Within TPSS, Sr2OF2 (space group #65) is found to have a calculated lowest direct bandgap of 3.432 eV.

Al2PAs (space group #160) ((11-20)-plane biaxial strain: -2.4%) was studied in PBE+D3(BJ), where its calculated lowest direct bandgap equals 2.022 eV.

Within HSE06@PBE, orthorhombic silver aluminum oxide ((010) biaxial strain, ε∥ = +2.4%, ε⊥ = 0) is found to have a calculated lowest direct bandgap of 2.515 eV.

Within hybrid DFT (HSE06), Al4Se3S (space group #156) ([11-20] axis strained uniaxially by -0.5%) is found to have a calculated lowest direct bandgap of 3.152 eV.

Within DFT (LDA), Pb2CaCl6 (space group I4/mmm) is found to have a calculated lowest direct bandgap of 3.102 eV.

the cadmium zinc telluride CdZnTe2 (space group #156) was studied in TPSS, where its calculated lowest direct bandgap equals 1.030 eV.

Within SCAN, c-hafnia is found to have a calculated lowest direct bandgap of 4.264 eV. When HfO2 (phase not stated) is measured, the smallest direct gap is 5.9 eV.

Cs2SnI6 (cesium hexaiodostannate) (space group #225) ([001] axis strained uniaxially by +2%) was studied in mBJ, where its calculated lowest direct bandgap equals 0.763 eV.

Within DFT-PBE, SnSi6C7 (space group #160) (under an applied pressure of 8 GPa) is found to have a calculated lowest direct bandgap of 2.269 eV.

Within RPBE, ScInN2 (space group C2/m) is found to have a calculated lowest direct bandgap of 2.236 eV.

the indium gallium aluminum nitride In2GaAl3N6 (space group #8) (sheared by +4.5% between the [100] and [010] axes) was studied in HSE06@PBE, where its calculated lowest direct bandgap equals 2.778 eV.

SiGe (space group #187) ((0001)-plane biaxial strain: -1.6%) was studied in PBE0, where its calculated lowest direct bandgap equals 2.143 eV.

Within DFT-PBE, Sc2O2S (scandium oxysulfide) (space group #194) ([1-100] axis strained uniaxially by +1.5%) is found to have a calculated lowest direct bandgap of 2.719 eV.

Within LAK, Sc2InAlN4 (space group Cmmm) (+2% uniaxial strain along [100], other dimensions held) is found to have a calculated lowest direct bandgap of 1.513 eV.

TiO2 (space group P3121) (+1.5% uniaxial strain along [0001]) was studied in DFT-PBE, where its calculated lowest direct bandgap equals 3.403 eV. Experiment gives unstrained TiO2 (anatase, I41/amd) a smallest direct gap of 3.5 eV.

Within DFT-PBE, Cd8SSeTe6 (space group Pmm2) (-0.5% biaxial strain in the (100) plane) is found to have a calculated lowest direct bandgap of 0.499 eV.

W2MoO9 (space group Cmmm) (+1.5% shear strain between [001] and [010]) was studied in DFT-PBEsol, where its calculated lowest direct bandgap equals 0.997 eV.

ferroelectric LiNbO3 (space group R3c) (-2% uniaxial strain along [1-100]) was studied in HSE06@PBE, where its calculated lowest direct bandgap equals 5.521 eV. Measurements on unstrained LiNbO3 (R3c) find a smallest direct gap of 4.12 eV (optical absorption).

InGaAl6N8 (space group Pm) (+2.4% uniaxial strain along [010]) was studied in DFT (r2SCAN), where its calculated lowest direct bandgap equals 3.094 eV.

Within HSE06@PBE, SrZrO3 (SZO) (space group #74) (sheared by +1.2% between the [010] and [001] axes) is found to have a calculated lowest direct bandgap of 5.653 eV.

Within PBEsol+SOC, a two-dimensional crystal of Sn3S2Se4 is found to have a calculated lowest direct bandgap of 0.825 eV.

HfGeO4 (hafnium germanate) (space group #115) was studied in PBE0@PBE, where its calculated lowest direct bandgap equals 3.134 eV.

Within hybrid DFT (HSE06), InAl2Sb3 (space group P3m1) is found to have a calculated lowest direct bandgap of 1.472 eV.

Within hybrid DFT (HSE06), the mercury cadmium selenide HgCdSe2 (space group #186) is found to have a calculated lowest direct bandgap of 0.598 eV.

the strontium scandium niobium oxide Sr4ScNbO8 (space group #12) (under uniaxial strain of +1% in the [010] direction, other dimensions fixed) was studied in DFT (LDA), where its calculated lowest direct bandgap equals 2.247 eV.

the magnesium zinc oxide MgZn3O4 (space group #38) ([010] axis strained uniaxially by -1%) was studied in GW (G0W0@PBEsol), where its calculated lowest direct bandgap equals 2.531 eV. Experimentally, MgZn3O4 (alloy, P63mc) has a band gap of 3.83 eV (film, optical absorption).

CsRbTeI6 (space group F-43m) was studied in hybrid DFT (HSE06), where its calculated lowest direct bandgap equals 2.183 eV.

Within GW (G0W0@PBEsol), Bi2Te3 (bismuth(III) telluride) (space group #166) is found to have a calculated lowest direct bandgap of 0.462 eV. Measurements on Bi2Te3 (R-3m) find a smallest direct gap of 0.18 eV.

A-type yttria (space group #164) ((10-10) biaxial strain, ε∥ = +2%, ε⊥ = 0) was studied in DFT-PBEsol, where its calculated lowest direct bandgap equals 4.260 eV. In experiments on unstrained Y2O3 (Ia-3), the band gap is 5.5 eV.

the cadmium magnesium tin oxide Cd3MgSn2O8 (space group #6) ((100)-plane biaxial strain: +2%) was studied in PBE0@PBE, where its calculated lowest direct bandgap equals 3.041 eV.

Within GLLB-SC, cubic Cs3Sb (space group Fm-3m) (+0.8% biaxial strain in the (110) plane) is found to have a calculated lowest direct bandgap of 2.626 eV. As measured, unstrained Cs3Sb (alloy, Fd-3m) has a band gap of 1.6 eV (300 K).

YScSi2O7 (space group #5) ((010)-plane biaxial strain: +2%) was studied in GW (G0W0@PBEsol), where its calculated lowest direct bandgap equals 7.271 eV.